Simulation summary

* (001)-oriented BaScAuTe3 surface (P2_1/m), 9.6 Å thin film: HSEsol calculated E_g (direct) 1.378 eV
* (010)-oriented Li2BrI surface (Cm), 10.8 Å thin film: DFT (r2SCAN) ionisation energy 6.86 eV
* YTi2Rh3 (P4/mmm), (101) surface, 8.8 Å film: DFT (r2SCAN) average DOS within approximately ±0.2 eV of the Fermi level 0.751 states/eV per atom
* HfO2 (C2/m), (001) surface, 8.1 Å film: DFT (LDA) calculated E_g (direct) 4.218 eV; vs experiment: bulk HfO2 (monoclinic, P21/c): smallest direct gap = 5.61 eV (powder, 300 K, diffuse reflectance)
* Nb14WRh (Cmmm), neutral tungsten-on-niobium antisite defect (W_Nb) (site 4 of 6), 32 atoms per supercell: DFT (r2SCAN) average outward displacement of the defect's nearest neighbors -0.026 Å, largest atomic shift in the host crystal 0.044 Å
* (10-10)-oriented HfNi3Zn2 surface (P-3m1), 3.6 Å thin film: DFT (PBEsol) average DOS within approximately ±0.2 eV of the Fermi level 0.469 states/eV per atom
* CuAgCdGeTe4 (C2): hybrid DFT (HSE06) calculated E_gap 0.57 eV
* (010)-oriented Sc2IrCoGa4 surface (Amm2), 10.2 Å thin film: HISS electron work function 4.46 eV
* (110)-oriented B2 VRu surface, 8.4 Å thin film: DFT (PBEsol) electron work function 4.75 eV
* Rh2B, (001) slab, ~8 Å thick, outermost Rh replaced by Ru: optB88-vdW average DOS within approximately ±0.2 eV of the Fermi level 1.143 states/eV per atom
* Pd3As (P1), silicon dopant on an arsenic site (Si_As), site fraction 1/8: hybrid DFT (HSE06) substitution energy -0.79 eV
* Ta10Nb, (001) film, about 7 Å thick ({510} on the underlying cubic axes): hybrid DFT (HSE06) average DOS within approximately ±0.2 eV of the Fermi level 0.675 states/eV per atom